Al2RuNi2Pt in P4mm, no. 99 by PET-OMat-S (machine-learned potential) => lowest optical-branch frequency at the BZ center (negative for an imaginary mode) 104.3 cm-1
CoRu5 in P-6m2, no. 187 by TPSS => calculated bandgap energy 0.0 eV
WCuBa2O6 in P4/mmm, no. 123, P4/mmm configuration, 67% heteroatomic pairs by PET-OMat-S (machine-learned potential) => mean atomic volume 14 Å^3/atom; vs measured: WCuBa2O6 (I4/m): volume 13.37 Å³/atom (diffraction)
cubic perovskite RuBaO3 in Pm-3m, no. 221 by r²SCAN (remark: doubtful) => largest atomic spin magnetic moment 1.299 Bohr magnetons
MgCdSn2O6 in R3, +4.5% uniaxial strain along [0001], other dimensions held by r²SCAN => average electron effective mass 0.25 m_0
Zr3Si in P42/n by GGA-PBEsol => mean atomic volume 20 Å^3/atom
TaK2SbO6 in P4/mmm, no. 123, P = 10 GPa by HSE06@PBE => calculated bandgap energy 2.8 eV
ordered GaP0.5As0.5 in P3m1, no. 156 by GGA-PBEsol => a 3.909 Å, c 6.446 Å, volumetric mass density 4.777 g/cm^3, mean NN distance 2.381 Å, shortest Ga–neighbor distance in the first coordination shell 2.363 Å, longest Ga bond length in the first coordination shell 2.454 Å
WHfN2 in P-3m1, no. 164, +1% (10-10) biaxial strain by r2SCAN+rVV10 => DOS within ~0.2 eV of EF 0.189 states/eV per atom, average vF 4.288 10⁵ m/s
ordered In0.5Ga0.5N in P3m1, no. 156, +1% (10-10) biaxial strain by GFN1-xTB (tight binding) => mean atomic volume 15 Å^3/atom
TlLiGe in P6_3mc, no. 186 by GGA-PBEsol => DOS within ~0.2 eV of EF 0.182 states/eV per atom
LiCsO in Cmcm, no. 63 by GGA-PBEsol => E_form -1.4 eV atom⁻¹
SnTiHfSiO8 in I-4m2, no. 119, P = 16 GPa by r²SCAN => hole eff. mass (directional harmonic avg.) 1.403 m_0
ordered ZnS0.75Se0.25 in P3m1, no. 156 by MACE-MPA-0 (machine-learned potential) => mean atomic volume 21 Å^3/atom
ReWO6 in P4/mmm, no. 123, +1.5% equibiaxial strain in (001), other strain components zero by GGA-PBE => DOS within ~0.2 eV of EF 0.178 states/eV per atom, E_strain 11.68 meV atom⁻¹, half-trace of the in-plane stress tensor (compression negative) 8.981 GPa
MoS2, isolated sheet, isotropic in-plane strain of +0.5% by GGA-PBEsol => work function φ 5.8 eV
Cd3S2Te in P3m1 by r²SCAN (remark: without LO-TO splitting) => highest-frequency Γ mode without LO–TO splitting 289 cm-1
Al4ZnMgO8 in F-43m, no. 216, +1.5% (111) biaxial strain by rigid-ion Morse (force field) => E_strain 5.427 meV atom⁻¹, half-trace of the in-plane stress tensor (compression negative) 6.085 GPa
tetragonal TlSe by GGA-PBE => incompressibility 21 GPa; vs measured: bulk modulus 26.8 GPa (TlSe type (TlSe I), polycrystal, 298 K, high-pressure X-ray diffraction)
AlBN2 in P-4m2, no. 115, +1.2% [100]/[001] shear strain by GW (G₀W₀@PBE) => calculated lowest direct band-gap energy E_dir 4.516 eV
ordered GeS0.4Se0.6 in C2/m, no. 12 by GGA-PBEsol => mean atomic volume 21 Å^3/atom
GeHf2C2Sn in Imm2, no. 44 by PET-MAD-S 1.6 (machine-learned potential) => VRH shear modulus G 37.26 GPa, Hill Young's modulus EH 101.3 GPa
Sn4Al4Co4Y in I4/mmm, no. 139 by GGA-PBE => calculated gap between occupied and unoccupied bands at the sampled k-points (may overestimate the band gap, reported as 0 below 0.1 eV) 0.00 eV
thortveitite-type Mg2As2O7, +2% strain applied along the [100] axis by r²SCAN (remark: doubtful) => hole eff. mass (directional harmonic avg.) 2.636 m_0
IrHf2NbO8 in Cmm2, +2.4% uniaxial strain along [100] by PET-OMat-S (machine-learned potential) => mean atomic volume 12 Å^3/atom
InAlScYN4 in Cm, no. 8, +2.4% strain applied along the [001] axis by GGA-PBE => E_strain 2.455 meV atom⁻¹, uniaxial tensile stress (negative in compression) 2.768 GPa
NiSBr, sheet, +6% uniaxial strain along a shortest lattice vector, other dimensions held by PET-OMat-S (machine-learned potential) => E_strain 23.04 meV atom⁻¹, uniaxial stress as force per unit width (positive for tension) 4.466 N/m
Mo5Ta3 in Pmmm, no. 47 by AM05 => E_form -0.1 eV atom⁻¹
wurtzite GaSb in P63mc by GGA-PBE => incompressibility 45 GPa; vs measured: GaSb (F-43m): bulk modulus 57.92 GPa
RuTiBa2O6 in Fm-3m, no. 225 by LDA (VWN) => magnetic moment 0.1 μB/atom
L11 PtAg in R-3m by SevenNet-0 (machine-learned potential) => mean atomic volume 17 Å^3/atom
RuTe2 in Pa-3, no. 205 by GGA-PBEsol (remark: without LO-TO splitting) => highest-frequency Γ mode without LO–TO splitting 237 cm-1; vs measured: highest zone-centre phonon 247 cm⁻¹ (single crystal, 80 K, far-infrared reflectance peak)